Simulation summary

We ran DFT-PBEsol on C49 titanium disilicide (uniaxial strain ε = -0.75% along [010]) and found that its volume per atom is 13.8 Å^3/atom. Experimentally, unstrained TiSi2 (Fddd) has a volume of 14.14 Å³/atom (diffraction).
We ran PET-OMat-S (machine-learned potential) on In3Al3P2As4 in Cm (under biaxial strain of +0.8% in the (010) plane) and found that its volume per atom is 25.6 Å^3/atom.
When niobium vanadium carbide (Nb3VC2) in P3m1 is calculated with PET-OMat-S (machine-learned potential), the volume per atom is 13.5 Å^3/atom.
We ran DFT-PBEsol on SnGeSi2O8 in Immm (uniaxial strain ε = -2% along [100]) and found that its volume per atom is 9.2 Å^3/atom.
When CrPdOSe in Pm is calculated with DFT (LDA), the volume per atom is 13.5 Å^3/atom.
When HfV3Se8 in P1 is calculated with DFT-PBE, the volume per atom is 21.4 Å^3/atom.
We ran DFT (LDA) on intermetallic VAu4 in I4/m (under biaxial strain of +1.2% in the (110) plane) and found that its volume per atom is 16.2 Å^3/atom.
When cobalt nickel silicide (Co2Ni3Si10) in R-3m (under biaxial strain of +1.6% in the (0001) plane) is calculated with DFT-PBEsol, the volume per atom is 13.0 Å^3/atom.
When ordered Si0.5Sn0.5 in P-6m2 is calculated with DFT (LDA), the volume per atom is 26.6 Å^3/atom.
When scandium aluminum carbide (ScAl3C3) in P6_3/mmc is calculated with DFT-PBE, the volume per atom is 11.7 Å^3/atom. In experiments on ScAl3C3 (P63/mmc), the volume is 11.68 Å³/atom (diffraction).
We ran DFT-PBE on Pd2Pt2GeSi3 in Pm and found that its volume per atom is 15.7 Å^3/atom.
When ordered W0.75Mo0.25Se2 in P-6m2 (P = 2 GPa) is calculated with MACE-MPA-0+D3(BJ) (machine-learned potential), the volume per atom is 19.9 Å^3/atom.
When WC-type vanadium nitride is calculated with CHGNet 0.3.0 (machine-learned potential), the volume per atom is 8.6 Å^3/atom. In the lab, VN (Fm-3m) shows a volume of 8.82 Å³/atom (293 K, diffraction).
When LaScBr4Cl2 in Pm (+0.75% uniaxial strain along [001]) is calculated with DFT-PBEsol (remark: doubtful: it relaxed to a cell whose proportions differ from the given one's by over 8%), the volume per atom is 29.3 Å^3/atom.
We ran SevenNet-l3i5 (machine-learned potential) on orthorhombic calcium titanate (under biaxial strain of +2% in the (001) plane) and found that its volume per atom is 11.7 Å^3/atom. When unstrained CaTiO3 (Pnma) is measured, the volume is 11.18 Å³/atom (298 K, diffraction).
When A-lanthanum oxide is calculated with revPBE, the volume per atom is 17.0 Å^3/atom. As measured, La2O3 (Ia-3) has a volume of 18.62 Å³/atom (diffraction).
We ran rev-vdW-DF2 on intermetallic NbAg in Pmma and found that its volume per atom is 17.5 Å^3/atom.
When In4As3P in P-43m (+1.6% biaxial strain in the (001) plane) is calculated with GFN1-xTB (tight binding), the volume per atom is 27.9 Å^3/atom.
We ran DFT-PBEsol on calcium indium silicide (CaIn2Si2) in P4mm (uniaxial strain ε = +1.5% along [001]) and found that its volume per atom is 27.3 Å^3/atom.
We ran DFT (r2SCAN) on SnSiO4 in I41md (+1.2% biaxial strain in the (001) plane) and found that its volume per atom is 10.2 Å^3/atom.
When Mo2SeTe3 in P3m1 is calculated with rev-vdW-DF2, the volume per atom is 24.0 Å^3/atom.
When ordered Cd0.25Mg0.75O in Cm is calculated with MACE-MPA-0 (machine-learned potential), the volume per atom is 13.3 Å^3/atom.
When ordered Hf0.2Ti0.8Se2 in P-3m1 (under biaxial strain of -1.6% in the (0001) plane) is calculated with PBE+D3(BJ), the volume per atom is 20.7 Å^3/atom.
When niobium tungsten sulfide (NbWS4) in P-6m2 is calculated with r2SCAN+rVV10, the volume per atom is 18.8 Å^3/atom.